First-principles data

potassium copper nickel oxide KCu3NiO6 [R-3m] by r2SCAN (remark: the magnetic order is undecided) => highest magnetic moment on any atom 0.41 μB, spontaneous magnetization 0.13 T, magnitude of the spin polarisation of the Fermi-level density of states 100 %, energy by which FM order is favored over the best competing order 0.0 meV per magnetic atom
NaGdO2 [I41/amd] by PBE => highest magnetic moment on any atom 6.79 μB, spontaneous magnetization 0.00 T, energy by which FM order is favored over the best competing order -10 meV per magnetic atom
FeMo(SO4)3 [P21/c] by r2SCAN (remark: the magnetic order is undecided) => highest magnetic moment on any atom 3.89 μB, spontaneous magnetization 0.11 T, energy by which FM order is favored over the best competing order -58 meV per magnetic atom
Ba3FeSbO7 [I4mm] by r2SCAN+U => highest magnetic moment on any atom 3.85 μB, spontaneous magnetization 0.00 T, energy by which FM order is favored over the best competing order -170 meV per magnetic atom
cesium osmium tungsten oxide CsOsWO6 [Imma] by r2SCAN => highest magnetic moment on any atom 1.13 μB, spontaneous magnetization 0.00 T, energy by which FM order is favored over the best competing order -119 meV per magnetic atom
pentlandite Co9S8 by r2SCAN (remark: the magnetic order is undecided) => highest magnetic moment on any atom 0.23 μB, spontaneous magnetization 0.00 T, magnitude of the spin polarisation of the Fermi-level density of states 0.0 %, energy by which FM order is favored over the best competing order -0.2 meV per magnetic atom
nickel manganese niobium oxide NiMn2NbO6 [P1] by r2SCAN => highest magnetic moment on any atom 3.94 μB, spontaneous magnetization 0.00 T, energy by which FM order is favored over the best competing order -57.1 meV per magnetic atom
Mn2HF3 [P-421m] by r2SCAN+U => highest magnetic moment on any atom 4.24 μB, spontaneous magnetization 0.00 T, energy by which FM order is favored over the best competing order -35 meV per magnetic atom
calcium platinum oxide CaPt2O4 [P42/mmc] by r2SCAN (remark: the magnetic order is undecided) => highest magnetic moment on any atom 0.10 μB, spontaneous magnetization 0.07 T, magnitude of the spin polarisation of the Fermi-level density of states 26 %, energy by which FM order is favored over the best competing order 2 meV per magnetic atom
strontium ruthenium oxide SrRu2O6 [P-31m] by HSE06 => highest magnetic moment on any atom 1.56 μB, spontaneous magnetization 0.00 T, energy by which FM order is favored over the best competing order -128 meV per magnetic atom; vs measured: ordered moment = 1.34 μB (for Ru, 40 K, neutron powder diffraction)
Mn-Cu-Be compound Mn2CuBe6 [P-3m1] by r2SCAN => highest magnetic moment on any atom 3.34 μB, spontaneous magnetization 0.00 T, magnitude of the spin polarisation of the Fermi-level density of states 0.0 %, energy by which FM order is favored over the best competing order -53 meV per magnetic atom
magnesium nickel oxide Mg3Ni4O8 [R-3m] by PBE+U => highest magnetic moment on any atom 1.71 μB, spontaneous magnetization 0.00 T, energy by which FM order is favored over the best competing order -3 meV per magnetic atom
GeIrO4 [I41md] by r2SCAN => highest magnetic moment on any atom 0.41 μB, spontaneous magnetization 0.00 T, energy by which FM order is favored over the best competing order -4.3 meV per magnetic atom
Li-Ca-Eu-Pb compound Li4CaEuPb2 [R-3m] by r2SCAN+rVV10 (remark: the magnetic order is undecided) => highest magnetic moment on any atom 6.91 μB, spontaneous magnetization 0.00 T, magnitude of the spin polarisation of the Fermi-level density of states 0.0 %, energy by which FM order is favored over the best competing order 0.0 meV per magnetic atom
Hf-Mn compound Hf3Mn2 [I4/mmm] by r2SCAN => highest magnetic moment on any atom 3.58 μB, spontaneous magnetization 0.00 T, magnitude of the spin polarisation of the Fermi-level density of states 0.0 %, energy by which FM order is favored over the best competing order -14 meV per magnetic atom
calcium magnesium manganese germanide CaMgMn2Ge2 [P4mm] by r2SCAN => highest magnetic moment on any atom 3.76 μB, spontaneous magnetization 0.00 T, magnitude of the spin polarisation of the Fermi-level density of states 0.0 %, energy by which FM order is favored over the best competing order -234.3 meV per magnetic atom
Fe3Sc3Ga2Se12 [P63] by r2SCAN (remark: the magnetic order is undecided) => highest magnetic moment on any atom 3.50 μB, spontaneous magnetization 0.11 T, magnitude of the spin polarisation of the Fermi-level density of states 55 %, energy by which FM order is favored over the best competing order -320.8 meV per magnetic atom
Zr2MnIrSi2 [Pmc21] by r2SCAN => highest magnetic moment on any atom 3.26 μB, spontaneous magnetization 0.00 T, magnitude of the spin polarisation of the Fermi-level density of states 0.0 %, energy by which FM order is favored over the best competing order -12 meV per magnetic atom
Cs9Mn2Te4Cl5 [I4/mmm] by r2SCAN+rVV10 => highest magnetic moment on any atom 4.33 μB, spontaneous magnetization 0.00 T, energy by which FM order is favored over the best competing order -97 meV per magnetic atom
antiperovskite FeCo3N by r2SCAN => highest magnetic moment on any atom 3.29 μB, spontaneous magnetization 1.81 T, magnitude of the spin polarisation of the Fermi-level density of states 80 %, energy by which FM order is favored over the best competing order 103 meV per magnetic atom
VO [P63/mmc] by HSE06+D3 => highest magnetic moment on any atom 2.05 μB, spontaneous magnetization 0.00 T
Ba4Bi2I [I-42d] by r2SCAN => highest magnetic moment on any atom 0.08 μB, spontaneous magnetization 0.04 T, magnitude of the spin polarisation of the Fermi-level density of states 86 %, energy by which FM order is favored over the best competing order 9 meV per magnetic atom
sodium lead iron oxide Na2Pb2Fe5O11 [P1] by r2SCAN+rVV10 => highest magnetic moment on any atom 3.84 μB, spontaneous magnetization 0.17 T, energy by which FM order is favored over the best competing order -60 meV per magnetic atom
MgNiF4 [Cmmm] by r2SCAN+U => highest magnetic moment on any atom 1.76 μB, spontaneous magnetization 0.35 T, energy by which FM order is favored over the best competing order 0.0 meV per magnetic atom
cobalt iron aluminum oxide CoFeAlO4 [Imma] by PBE+U => highest magnetic moment on any atom 3.93 μB, spontaneous magnetization 0.00 T, energy by which FM order is favored over the best competing order -7 meV per magnetic atom; vs measured: CoFeAlO4 (spinel, Fd-3m): saturation moment per atom = 0.133 μB (0 K)
iron oxide FeO2 [R3] by r2SCAN => highest magnetic moment on any atom 3.63 μB, spontaneous magnetization 0.00 T, energy by which FM order is favored over the best competing order -108 meV per magnetic atom
cesium technetium bromide Cs2TcBr6 [Fm-3m] by r2SCAN+rVV10 => highest magnetic moment on any atom 2.21 μB, spontaneous magnetization 0.00 T, energy by which FM order is favored over the best competing order -8 meV per magnetic atom
quaternary Heusler MnCoNiAl by HSE06 => highest magnetic moment on any atom 3.68 μB, spontaneous magnetization 1.22 T, energy by which FM order is favored over the best competing order 102 meV per magnetic atom; vs measured: MnCoNiAl (alloy, Pm-3m): saturation moment per atom = 1.17 μB (0 K, VSM at 1.5 T)
hafnium manganese hydride HfMnH3 [Cmcm] by r2SCAN => highest magnetic moment on any atom 0.78 μB, spontaneous magnetization 0.00 T, magnitude of the spin polarisation of the Fermi-level density of states 0.0 %, energy by which FM order is favored over the best competing order -7 meV per magnetic atom
barium cobalt oxide BaCoO2 [C2/c] by r2SCAN => highest magnetic moment on any atom 2.15 μB, spontaneous magnetization 0.00 T, energy by which FM order is favored over the best competing order -135 meV per magnetic atom
chromium iridium oxide CrIr2O6 [P42/mnm] by r2SCAN => highest magnetic moment on any atom 2.11 μB, spontaneous magnetization 0.00 T, magnitude of the spin polarisation of the Fermi-level density of states 0.0 %, energy by which FM order is favored over the best competing order -42 meV per magnetic atom
nickel titanium oxide NiTiO3 [C2] by r2SCAN+U => highest magnetic moment on any atom 1.70 μB, spontaneous magnetization 0.00 T, energy by which FM order is favored over the best competing order -27.9 meV per magnetic atom; vs measured: NiTiO3 (R-3): ordered moment = 2.25 μB (for Ni), saturation moment per atom = 0.446 μB (in a saturating field, 1.5 K, pulsed-field magnetisation)